Task: estimate the r²SCAN result for schafarzikite-type MgO4Sb2 (temperature: 300).
Answer: κ_L along c at 300 K (r2SCAN-BTE) 6.43 W m-1 K-1

Task: estimate the r²SCAN result for delafossite AgLuO2 [R-3m, #166] (temperature: 300).
Answer: κ_L along c at 300 K (r2SCAN-BTE) 13.56 W m-1 K-1

Task: estimate the r²SCAN result for 3R-copper aluminum oxide (temperature: 300, grain: 20).
Answer: κ_L along c at 300 K (r2SCAN-BTE) 73.94 W m-1 K-1
Experimentally, CuAlO2 (R-3m) has a thermal conductivity of 3.5 W/(m K) (delafossite, 298 K, bulk material).

Task: estimate the r²SCAN+rVV10 result for Ga2GeP4Zn [I-42m, #121] (temperature: 300).
Answer: κ_L along c at 300 K (r2SCAN-BTE) 59.45 W m-1 K-1 and κ_L enhancement of the isotopically pure crystal over natural abundance at 300 K in r2SCAN with van der Waals interactions 9.8 %

Task: estimate the r²SCAN+rVV10 result for Hg2AsP3 [Pc] (temperature: 300).
Answer: κ_L along c at 300 K (r2SCAN-BTE) 1.26 W m-1 K-1

Task: estimate the r²SCAN result for AuGaZr [F-43m, #216] (temperature: 300).
Answer: κ_L along c at 300 K (r2SCAN-BTE) 15.56 W m-1 K-1

Q: What does r²SCAN give for Cs2Zn3Se4 [Ibam] (temperature: 300)?
A: The κ_L along c at 300 K (r2SCAN-BTE) is 0.81 W m-1 K-1.

Task: estimate the r²SCAN result for MgGa2O4 [P4122] (temperature: 300).
Answer: κ_L along c at 300 K (r2SCAN-BTE) 29.65 W m-1 K-1
Experimentally, MgGa2O4 (spinel, Fd-3m) has a thermal conductivity of 16.26 W/(m K) (single crystal, 298 K).

Q: What does r²SCAN give for stannite Cu2ZnSiTe4 [I-42m] (temperature: 300)?
A: The κ_L along c at 300 K (r2SCAN-BTE) is 7.34 W m-1 K-1.

Task: estimate the r²SCAN+rVV10 result for ZnAs [Pbca] (temperature: 300).
Answer: κ_L along c at 300 K (r2SCAN-BTE) 3.94 W m-1 K-1
As measured, ZnAs (Pbca) has a thermal conductivity of 2 W/(m K) (295 K, total conductivity measured at 2-400 K).

Task: estimate the r²SCAN result for Ag2GeMgTe4 [I-42m, #121] (temperature: 300).
Answer: κ_L along c at 300 K (r2SCAN-BTE) 0.84 W m-1 K-1

Task: estimate the r²SCAN+rVV10 result for α-mercury sulfide (temperature: 300).
Answer: κ_L along c at 300 K (r2SCAN-BTE) 1.50 W m-1 K-1

Task: estimate the r²SCAN result for Ca3La7Ce3N13 [R3] (temperature: 300).
Answer: κ_L along c at 300 K (r2SCAN-BTE) 2.07 W m-1 K-1

Q: What does r²SCAN+rVV10 give for Be7Cd2Te10Zn [P-4m2, #115] (temperature: 300)?
A: The κ_L along c at 300 K (r2SCAN-BTE) is 2.98 W m-1 K-1.

Task: estimate the r²SCAN result for CeHf7O16 [P-42m, #111] (temperature: 300).
Answer: κ_L along c at 300 K (r2SCAN-BTE) 4.39 W m-1 K-1

Task: estimate the r²SCAN+rVV10 result for ordered K0.5Na0.5AlBiSb3 [Pmn21, #31] (temperature: 300).
Answer: κ_L along c at 300 K (r2SCAN-BTE) 0.49 W m-1 K-1

Task: estimate the r²SCAN result for Ra2Sb4Si [I-42d, #122] (temperature: 300).
Answer: κ_L along c at 300 K (r2SCAN-BTE) 0.49 W m-1 K-1

Task: estimate the r²SCAN+rVV10 result for AgBaP [P63/mmc, #194] (temperature: 300).
Answer: κ_L along c at 300 K (r2SCAN-BTE) 4.39 W m-1 K-1

Task: estimate the r²SCAN+rVV10 result for ordered Hg0.125Cd0.875S2 [R-3, #148] (temperature: 300).
Answer: κ_L along c at 300 K (r2SCAN-BTE) 1.62 W m-1 K-1

Task: estimate the r²SCAN result for K2HgZn2GeTe6 [C2/c] (temperature: 300).
Answer: κ_L along c at 300 K (r2SCAN-BTE) 0.19 W m-1 K-1

Task: estimate the r²SCAN+rVV10 result for AlMg2NaS4 [Pmn21, #31] (temperature: 300, grain: 20).
Answer: κ_L along c at 300 K (r2SCAN-BTE) 5.68 W m-1 K-1

Q: What does r²SCAN give for Sm6MoO12 [R-3] (temperature: 300)?
A: The κ_L along c at 300 K (r2SCAN-BTE) is 4.16 W m-1 K-1.

Q: What does r²SCAN give for BeAl2O4 [R-3] (temperature: 300)?
A: The κ_L along c at 300 K (r2SCAN-BTE) is 49.80 W m-1 K-1 and the ratio of lattice thermal conductivity to coefficient of linear thermal expansion at 300 K (r2SCAN) is 19.82 MW/m.
Experimentally, BeAl2O4 (olivine, Pnma) has a thermal conductivity of 0.23 W/(cm K) (single crystal).

Task: estimate the r²SCAN+rVV10 result for Al2SeSi [I-42d, #122] (temperature: 300, grain: 20).
Answer: κ_L along c at 300 K (r2SCAN-BTE) 17.89 W m-1 K-1